Computed values

Within r²SCAN, GdYbLi2F8 (I-4, No. 82) (remark: 4f moments left out) is found to have a largest single-site spin moment (m_max) of 6.755 μ_B.
chromium selenide bromide (C2/m, No. 12) (↑↑↓) was studied in GAM, where its largest single-site spin moment (m_max) equals 3.310 μ_B and its relative energy (ferromagnetic start = 0) equals 129.2 meV per Cr atom.
SrPbLa2CoTe2O12 (R3) (on the lattice of BaSrLa2CoTe2O12) was studied in r²SCAN50, where its largest single-site spin moment (m_max) equals 2.822 μ_B.
SnFeMg (P4/nmm, No. 129) (UUDD spin arrangement) was studied in WC, where its largest single-site spin moment (m_max) equals 2.145 μ_B.
CrTeBr (C2/m, No. 12) was studied in r²SCAN, where its largest single-site spin moment (m_max) equals 3.354 μ_B.
Pt2SnV2S10 (Cm, No. 8) was studied in HSE06+D3(BJ), where its largest single-site spin moment (m_max) equals 1.376 μ_B.
Within WC, Co2KS2 (I4/mmm, No. 139) (remark: doubtful: the result may owe much to the strain of another method's geometry) is found to have a largest single-site spin moment (m_max) of 1.887 μ_B.
FeScSrBaO6 (F-43m, No. 216) was studied in GGA-PBEsol, where its largest single-site spin moment (m_max) equals 2.218 μ_B.
H4FeO2Br2 (C2/m, No. 12) (parallel (FM) spin order) was studied in WC, where its largest single-site spin moment (m_max) equals 3.243 μ_B.
Within HSE06, FeSc3O6 (R-3, No. 148) (remark: not the ground state) is found to have a largest single-site spin moment (m_max) of 4.228 μ_B.
TiMnCl6 (R-3, No. 148) (sheared by +3.38% between the [11-20] and [0001] axes) was studied in DD-RSH-CAM, where its largest single-site spin moment (m_max) equals 4.670 μ_B.
In the lab, CsNiF3 (P63/mmc) shows an ordered moment of 2.26 μB (for Ni, neutron diffraction). 2H-cesium nickel fluoride (opposite spins on successive (0001) layers) was studied in GGA-PBEsol, where its largest single-site spin moment (m_max) equals 1.646 μ_B and its total energy relative to the FM-initialised calculation equals 15.10 meV per Ni atom.
Within r²SCAN, Pd12MnHf3 (P4/mmm, No. 123) (sheared by +4.5% between the [001] and [110] axes) (remark: doubtful: the result may have an error that comes from the set-up or the analysis) is found to have a largest single-site spin moment (m_max) of 4.351 μ_B.
Within HSE06, BaNi4O8 (R-3m) is found to have a largest single-site spin moment (m_max) of 1.726 μ_B.
Eu2SiN2O2 (P-3m1) (at 2 GPa) was studied in HSE06, where its largest single-site spin moment (m_max) equals 5.904 μ_B.
Within r²SCAN, VKCs2Br6 (Fm-3m, No. 225) (opposite spins on successive (111) layers) is found to have a largest single-site spin moment (m_max) of 1.962 μ_B.